Simulation summary

[AM05] Li₂NbO₇SrTa in I4mm, no. 107, 1/1 superlattice: CBM effective mass = 0.41 m₀
[DFT-PBE] LiNbO3-type lithium metatantalate (remark: doubtful): CBM effective mass = 0.96 m₀
[PBE+D3(BJ)] AlPS₂Se₂ in P-4, no. 81: CBM effective mass = 0.78 m₀
[GLLB-SC] S₂SeTeZn₄ in Pm, no. 6, 2/2 superlattice: CBM effective mass = 0.16 m₀
[DFT-PBE] AsCCsSc₂ in P4mm, no. 99 (remark: doubtful): CBM effective mass = 1.12 m₀
[vdW-DF-cx] AlGaInO₆Sc in R3, no. 146, 2/2 superlattice: CBM effective mass = 0.34 m₀
[PBE+D3(BJ)] SeTeZn₂ in P3m1, no. 156: CBM effective mass = 0.09 m₀
[DFT-PBEsol] AlAs₄Ga₃ in Amm2, no. 38: CBM effective mass = 0.04 m₀
[PBE+D3(BJ)] MoSTe in R3m, no. 160: CBM effective mass = 0.49 m₀
[DFT-PBEsol] O₆SSeSr₂ in Pm, no. 6, 1/1 superlattice (remark: doubtful): CBM effective mass = 0.89 m₀
[DFT-PBEsol] AsMg₃P in Cmme, no. 67, 1/1 superlattice: CBM effective mass = 0.28 m₀
[DFT-PBEsol] LaBiTe2F2 in P3m1, 2 + 2 superlattice: CBM effective mass = 0.56 m₀
[DFT-r2SCAN] Mg3Zn3S2Se4 in P-4m2, 1 + 1 superlattice: CBM effective mass = 0.19 m₀
[DFT-PBE] GeHfO₈SiZr in P2, no. 3, 2/2 superlattice (remark: doubtful): CBM effective mass = 2.02 m₀
[SCAN] RbKNb2O6 in P4mm, 1 + 1 superlattice (remark: doubtful): CBM effective mass = 0.52 m₀
[DFT-PBE] hexagonal gallium(III) nitride: CBM effective mass = 0.16 m₀ [measured: electron mass = 0.22 m_e (300 K, experimental literature value)]
[DFT (LDA)] GeO₈Si₂Sn in P-4m2, no. 115, 1/1 superlattice: CBM effective mass = 0.65 m₀
[DFT (LDA)] 3R-MoSSe in R3m: CBM effective mass = 0.54 m₀
[DFT-PBE] CdHgS₂ in Pmn2₁, no. 31: CBM effective mass = 0.06 m₀
[DFT-PBEsol] Al₄AsBi₂Sb in P-4m2, no. 115, 1/1 superlattice: CBM effective mass = 0.03 m₀
[DFT-PBE] CsSnClI2 in P4/mmm: CBM effective mass = 0.11 m₀
[DFT-r2SCAN] Ge₂SSe in Pmc2₁, no. 26: CBM effective mass = 0.25 m₀
[DFT-PBEsol] Hf2GeSiO8 in I-4: CBM effective mass = 1.21 m₀
[GLLB-SC] AlGaN₂ in P3m1, no. 156, 1/1 superlattice: CBM effective mass = 0.24 m₀